When Pd3In (I4/mmm) is measured, the formation enthalpy is -212.6 kJ/mol (powder, 320 K, liquid-tin solution calorimetry). We ran LDA on orthorhombic Pd3In [Pmmn, No. 59] and found that its formation energy is -0.47 eV/atom.
When tetragonal KPd4P [P4/mmm, No. 123] is calculated with r²SCAN, the formation energy is -0.26 eV/atom.
We ran r²SCAN on monoclinic CsHTe·H2O [Cm, No. 8] and found that its formation energy is -0.84 eV/atom.
We ran r2SCAN+rVV10 on cubic Zr3Ni3Sb4 [I-43d, No. 220] and found that its formation energy is -0.74 eV/atom.
When Li4Mg3In4Cl14 [Cmmm] is calculated with r2SCAN+rVV10, the formation energy is -1.77 eV/atom.
We ran HSE06 on cubic TlCaF3 [Pm-3m, No. 221] and found that its formation energy is -3.12 eV/atom.
When MoTeSe [P-3m1] is calculated with r2SCAN+D4, the formation energy is -0.51 eV/atom.
We ran r²SCAN on tetragonal ThRhPd2 [P4_2/mmc, No. 131] and found that its formation energy is -0.90 eV/atom.
We ran r²SCAN on cubic DyAg2In [Fm-3m, No. 225] and found that its formation energy is -0.42 eV/atom.
When IrB [P63/mmc] is calculated with r²SCAN, the formation energy is -0.22 eV/atom.
We ran r2SCAN+rVV10 on trigonal Pb2As [P-3m1, No. 164] and found that its formation energy is -0.02 eV/atom.
We ran r²SCAN on orthorhombic Sr3Au2O6 [Pmmm, No. 47] and found that its formation energy is -1.87 eV/atom.
We ran r²SCAN on orthorhombic K2PtAs2 [Cmcm, No. 63] and found that its formation energy is -0.62 eV/atom.
We ran r²SCAN on tetragonal Hf3In4 [P4/mbm, No. 127] and found that its formation energy is -0.12 eV/atom.
When Ba2GaGeN [P21/m] is calculated with r2SCAN+rVV10, the formation energy is -0.79 eV/atom.
We ran r2SCAN+rVV10 on K2NaLuCl6 [Fm-3m] and found that its formation energy is -2.41 eV/atom.